Within RPBE, monoclinic titanium hafnium tantalum oxide TiHf2TaO8 in P2 is found to have a magnetization M of 0.07 μ_B/atom.
Within PBE, rutile stannic oxide in P42/mnm (started as Pnnm) (remark: doubtful: it includes the strain energy of another functional's geometry) is found to have a relative energy (rutile phase = 0) of -0.01 meV atom⁻¹.
monoclinic VMo3S6Se2 in Pm was studied in GFN1-xTB (tight binding) (remark: doubtful: it relaxed to a cell whose proportions differ from the given one's by over 8%), where its min. optical phonon freq. at Γ (imag. as negative) equals 11.65 cm⁻¹.
rhombohedral VNbCSi in R3m was studied in r²SCAN, where its electronic DOS in a window of about ±0.2 eV centered on the Fermi energy equals 0.893 states/eV per atom and its mean magnitude of the group velocity on the Fermi surface equals 3.560 10⁵ m/s.
Within PBEsol, anti-La2O3-type Mg3Sb2 (-2% biaxial strain in the (10-10) plane) is found to have a min. optical phonon freq. at Γ (imag. as negative) of 75.99 cm⁻¹.
Within PBEsol, rhombohedral ordered Sn0.5Ge0.5AlO3 in R3 is found to have a unit cell dimension a of 5.103 Å, a length of lattice vector c of 13.63 Å, a ρ of 5.531 g/cm3 and an average distance from each atom to its closest neighbor of 1.939 Å.
Within PBEsol, Sr2NbTiO6 in P4/mmm (+3% biaxial strain in the (110) plane) (remark: doubtful: the k-mesh, or the interpolation on it, may be too coarse) is found to have an electronic DOS in a window of about ±0.2 eV centered on the Fermi energy of 0.202 states/eV per atom.
Within PET-OMat-S (machine-learned potential), orthorhombic vanadium niobium oxide VNbO4 in Cmmm (+1.6% biaxial strain in the (001) plane) is found to have an average volume per atom of 11.9 Å³ per atom.
orthorhombic magnesium zinc germanide Mg2ZnGe in Cmcm was studied in SevenNet-0 (machine-learned potential) (remark: doubtful: it relaxed to a cell whose proportions differ from the given one's by over 8%), where its average volume per atom equals 18.9 Å³ per atom.
Within MACE-MPA-0 (machine-learned potential), Heusler Co2MnSi in Fm-3m (on the lattice of Co2MnGa) is found to have a B0 of 144 GPa.
Within PBEsol, orthorhombic lead zirconium ruthenium oxide Pb3ZrRu2O9 in Cmmm is found to have a magnetization M of 0.24 μ_B/atom.
monoclinic ordered MoSe0.5Te1.5 in Pm (-1% biaxial strain in the (001) plane) was studied in r2SCAN+D3(BJ), where its unit cell dimension a equals 6.181 Å, its b equals 3.402 Å, its length of lattice vector c equals 13.84 Å, its ρ equals 7.462 g/cm3, its average distance from each atom to its closest neighbor equals 2.665 Å and its distance from molybdenum to the closest atom in its first coordination shell equals 2.511 Å.
CsMgF3 in Pm-3m was studied in PBE (remark: doubtful), where its directionally averaged hole effective mass (harmonic mean) equals 1.404 m0.
trigonal Cu5Zn intermetallic in P-3m1 (+1.2% biaxial strain in the (11-20) plane) was studied in MACE-MPA-0 (machine-learned potential), where its strain energy Es equals 2.358 meV atom⁻¹ and its average in-plane normal stress (+ tensile, − compressive) equals 2.517 GPa.
hcp Ir in P63/mmc was studied in GFN1-xTB (tight binding), where its average volume per atom equals 15.4 Å³ per atom. Measurements on Ir (Fm-3m) find a volume of 14.15 Å³/atom (diffraction).
Within PBE, Pb5STe4 in I4/mmm (-1.5% biaxial strain in the (001) plane) is found to have an average electron effective mass of 0.18 m0.
Within SevenNet-l3i5 (machine-learned potential), ZnMnTe2 in Pmmm (+2.25% biaxial strain in the (010) plane) is found to have an average volume per atom of 24.5 Å³ per atom.
B3 aluminium phosphide (-2.4% biaxial strain in the (110) plane) was studied in GFN1-xTB (tight binding), where its min. optical phonon freq. at Γ (imag. as negative) equals 378.3 cm⁻¹.
FeCoPt2 in Cmmm was studied in EAM (force field), where its average volume per atom equals 12.8 Å³ per atom.
trigonal magnesium zinc oxide MgZn5O6 in P31m (+2% biaxial strain in the (10-10) plane, other dimensions held) was studied in PBE0@PBE, where its theoretical Eg^dir equals 3.442 eV.
Within LDA, hexagonal tantalum vanadium nitride Ta2VN3 in P-6 is found to have an isotropic shear modulus μ (Hill approximation) of 185.1 GPa, a Young's modulus E in the Hill approximation of 466.2 GPa, a second-order elastic constant C11 of 548.1 GPa, a second-order elastic constant C12 of 240.6 GPa, a second-order elastic constant C13 of 157.1 GPa and a second-order elastic constant C33 of 703.3 GPa.
Within r²SCAN, orthorhombic Zr2CN in Pnnm is found to have a ρ of 6.877 g/cm3 and an average distance from each atom to its closest neighbor of 2.315 Å.
trigonal PdCo intermetallic in P-3m1 was studied in PBE (remark: not the ground state), where its magnetization M equals 0.00 μ_B/atom. When PdCo (alloy, Fm-3m) is measured, the saturation moment per atom is 1.165 μB (magnetic induction).
Within PET-MAD-S 1.6 (machine-learned potential), rhombohedral aluminum oxide in R3m (-1.5% uniaxial strain along [11-20]) is found to have a strain energy Es of 1.750 meV atom⁻¹ and a uniaxial stress σ (positive in tension) of -4.070 GPa.